linear response in PBEsol gives trigonal ScNb2Ru3 (P-3m1, #164) an electron-phonon coupling parameter λel-ph of 0.55.
DFT-PBEsol gives tetragonal LiZr2RhIn2 (P4/mmm, #123) a magnetic moment of 0.00 μ_B/atom.
DFT-r2SCAN predicts that tetragonal Na2SO4 (I-4, #82) has a crystal density of 2.38 g cm⁻³, an energy relative to the most stable decomposition products of 85 meV/atom and a cohesive energy per atom of 4.24 eV atom⁻¹. When Na2SO4 (Fddd) is measured, the cohesive energy is 2877.2 kJ/mol (enthalpy of atomisation at 298.15 K). When Na2SO4 (thenardite, Fddd) is measured, the density is 2.7 g/cm³ (specific gravity).
r2SCAN+rVV10 gives BeBrCl (C2/m) (remark: without LO-TO splitting) a highest optical phonon frequency at Γ of 648 cm^-1.
DFT-r2SCAN predicts that orthorhombic PoO2 (Pbcn, #60) has a magnetic moment of 0.00 μ_B/atom.
the Bethe-Salpeter equation (on r2SCAN's bands) gives monoclinic KAsS2 (Pc, #7) a lowest singlet exciton binding energy from the Bethe–Salpeter equation of 0.590 eV, an E(first bright exciton) − E(S1) of 0.000 meV, a total oscillator strength of the first bright excitonic transition of 0.92 per nm³, a lowest bright exciton oscillator strength for optimally polarised light of 2.8 per nm³ and an exciton singlet–triplet splitting of 285.3 meV.
DFT-r2SCAN gives triclinic CdReCO6 (P-1, #2) an optical dielectric constant of 2.88, a min. optical phonon freq. (Γ point) of 53 cm^-1 and a frequency of the highest optical mode at the Γ point (LO–TO splitting included) of 1678 cm^-1.
r2SCAN, from the optical spectrum gives tetragonal NaHg (I4/mmm, #139) a plasma frequency of the Drude term of 6.07 eV.
DFT-r2SCAN gives Zr2AlC MAX phase (P6_3/mmc, #194) a fraction of incident solar radiation absorbed by a flat surface of 50 %, a plasmonic FOM (−Re ε/Im ε) at 633 nm of 0.00, a reflectance at 633 nm of 45 %, a daylight transmittance at a film thickness of 10 nm of 34 % and a ΔR between polarizations at 633 nm of 6 points.
DFT-r2SCAN predicts that orthorhombic Li2GeS3 (Cmc2_1, #36) has a crystal density of 2.48 g cm⁻³, an energy relative to the most stable decomposition products of -20 meV/atom and a cohesive energy per atom of 3.68 eV atom⁻¹.
perturbation theory (PBEsol) predicts that rhombohedral LiHoS2 (R-3m, #166) (temperature: 300, carriers: holes, doping: 19) has an electronic dielectric constant supplied to AMSET of 6.2.
r2SCAN, from the optical spectrum predicts that rhombohedral Ni4P5S3 (R3, #146) (wavelength: 633, thickness: 200) has a plasma frequency of the Drude term of 2.46 eV.
DFT-r2SCAN gives tetragonal Zr5Ag4 (I4/mmm, #139) an average C_abs/V of a small sphere in water (λ = 700–1350 nm) of 5.2 μm² per μm³ and an average C_abs/V of a small sphere in water (λ = 400–700 nm) of 13.2 μm² per μm³.
DD-r2SCANH with spin-orbit coupling predicts that monoclinic LaSe2 (P2_1/c, #14) has a DD-r²SCANH direct–fundamental gap difference Eg,dir − Eg of 0.55 eV.
r2SCAN+rVV10 gives monoclinic Rb2B2Se7 (C2/c, #15) a mean atomic volume of 27.5 Å³/atom. Measurements on Rb2B2Se7 (C2/c) find a volume of 27.76 Å³/atom (diffraction).
DFT-r2SCAN gives monoclinic Ca3Ga2N4 (C2/c, #15) (remark: without LO-TO splitting) a highest optical phonon frequency at Γ of 681 cm^-1.